First-principles data

B4SbP3 (space group P-43m) (+1% biaxial strain in the (110) plane) was studied in GFN1-xTB (tight binding), where its hole effective mass (harmonic mean over directions) equals 0.201 m_0, its E_strain equals 2.775 meV/atom and its average in-plane stress (tensile positive) equals 3.365 GPa.
Hf3VO8 (space group Pmm2, no. 25) was studied in DFT (LDA), where its volume per atom equals 10.1 Å³ per atom.
Within DFT (PBEsol), Zn4Se2STe (space group Pm) (+1.5% biaxial strain in the (010) plane) is found to have a unit-cell edge length a of 7.042 angstrom, a b of 3.973 angstrom, a unit-cell parameter c of 7.047 angstrom, a density ρ of 5.170 g/cm3, an average nearest-neighbour interatomic distance of 2.425 angstrom and a shortest S–neighbor distance in the first coordination shell of 2.347 angstrom.
Nd2S3 (space group P-3m1) was studied in DFT (PBEsol), where its formation energy per atom equals -1.97 eV atom⁻¹. When Nd2S3 (phase not stated) is measured, the formation enthalpy is -1188 kJ/mol (298.15 K).
Ge3Si (space group R3m, no. 160) ((11-20) biaxial strain, ε = -1.2%) was studied in GFN1-xTB (tight binding) (remark: without LO-TO splitting), where its highest optical phonon frequency at Γ equals 334 1/cm.
Within vdW-DF-cx, MnFePtNi5 (space group P4/mmm, no. 123) ((100) biaxial strain, ε = -1.5%) is found to have a magnetization M of 1.21 Bohr magnetons per atom.
Within DFT (PBEsol), W3Ni (space group Pm-3m) is found to have a volume per atom of 14.4 Å³ per atom.
SnSiO4 (space group P2, no. 3) (+2.4% biaxial (010) strain at constant perpendicular cell length) was studied in DFT (PBEsol), where its hole effective mass (harmonic mean over directions) equals 4.065 m_0, its E_strain equals 5.141 meV/atom and its average in-plane stress (tensile positive) equals 2.264 GPa.
α-silicon nitride (space group P31c, no. 159) was studied in GFN1-xTB (tight binding), where its CBM effective mass equals 0.86 m_0. Experiment gives Si3N4 (amorphous) an electron mass of 0.5 m_e (film, approximate value).
Within DFT (PBEsol), MgCd3S2Se2 (space group Cm, no. 8) ((001) biaxial strain, ε = -1%) is found to have a CBM effective mass of 0.12 m_0.
Within DFT (r2SCAN), NbWAs2P2 (space group Cm) (+1.5% uniaxial strain along [001]) is found to have a volume per atom of 16.7 Å³ per atom.
YAl2InN4 (space group I-4m2, no. 119) was studied in PET-MAD-S 1.6 (machine-learned potential), where its formation energy per atom equals -0.99 eV atom⁻¹.
Within SevenNet-0 (machine-learned potential), Ba2BiNbO6 (space group Amm2, no. 38) is found to have a lowest optical-branch frequency at the BZ center (negative for an imaginary mode) of 45.02 1/cm.
Ta3Ge2Si4 (space group C2) (-1% uniaxial strain along [100]) was studied in DFT (PBE), where its volume per atom equals 15.1 Å³ per atom.
AlBN2 (space group Pmm2, no. 25) (at 1.5 gigapascals) was studied in r2SCAN+rVV10, where its CBM effective mass equals 0.48 m_0.
Within DFT (LDA), ZrTe2 (space group P-3m1) is found to have a volume per atom of 27.3 Å³ per atom.
Si4CGe3 (space group Pm, no. 6) was studied in rSCAN, where its calculated E_g equals 0.00 eV.
Within DFT (PBE), Sr6N2BiP (space group Fm-3m, no. 225) (remark: without LO-TO splitting) is found to have a highest optical phonon frequency at Γ of 389 1/cm.
Within DFT (PBEsol), magnesium tin nitride (space group R3m, no. 160) ((11-20) biaxial strain, ε = +1%) is found to have an E_strain of 1.943 meV/atom and an average in-plane stress (tensile positive) of 2.362 GPa.
Y2RuFeSi2 (space group P-4m2, no. 115) was studied in DFT (PBEsol), where its formation energy per atom equals -0.77 eV atom⁻¹.
RbAgF3 (space group Pm-3m) (+0.5% uniaxial strain along [111]) was studied in DFT (PBEsol), where its volume per atom equals 16.3 Å³ per atom. When unstrained RbAgF3 (I4/mcm) is measured, the volume is 16.94 Å³/atom (diffraction).
Within DFT (PBEsol), RuCo (space group Cm) (-3% uniaxial strain along [001]) is found to have a magnetization M of 0.14 Bohr magnetons per atom.
Ni2PI (space group R-3m, no. 166) was studied in MACE-MPA-0 (machine-learned potential) (remark: doubtful: it relaxed to a cell whose proportions differ from the given one's by over 8%; without LO-TO splitting), where its highest optical phonon frequency at Γ equals 300 1/cm.
Within rVV10, NbW5 (space group Cmmm, no. 65) is found to have a calculated E_g of 0.00 eV.
Within DFT (PBE), Pd2SiGe (space group Pmc21, no. 26) is found to have a density ρ of 8.227 g/cm3, an average nearest-neighbour interatomic distance of 2.480 angstrom, a unit-cell edge length a of 3.548 angstrom, a b of 6.254 angstrom, a unit-cell parameter c of 5.705 angstrom and an average distance from the Pd site to its 10 nearest neighbors of 2.723 angstrom.
Within PET-MAD-S 1.6 (machine-learned potential), ScTi3C4 (space group Cmmm) (+3% biaxial strain in the (010) plane) is found to have a volume per atom of 11.3 Å³ per atom.
Within DFT (PBEsol), bismuth oxyfluoride (space group R-3m, no. 166) (-3.6% biaxial (0001) strain at constant perpendicular cell length) is found to have a calculated E_g^dir of 3.099 eV. Experiment gives unstrained BiOF (P4/nmm) a band gap of 3.4 eV.
Within DFT (PBEsol), In2AlNSb2 (space group I-4m2, no. 119) ((001) biaxial strain, ε = -1%) is found to have a relative change in the (001) interplanar spacing of 1.674 %.
Within DFT (PBE), zircon-type thulium vanadate is found to have a magnetization M of 0.33 Bohr magnetons per atom.
Within rVV10, Cd2FeClBr5 (space group P3m1) is found to have a volume per atom of 27.2 Å³ per atom.
yttrium scandate (space group P3m1, no. 156) was studied in DFT (r2SCAN), where its volume per atom equals 12.3 Å³ per atom.
Within DFT (PBEsol), LiPt6Pd (space group P4/mmm) is found to have a mean density of states in a window of roughly ±0.2 eV centred on E_F of 1.020 states/eV per atom.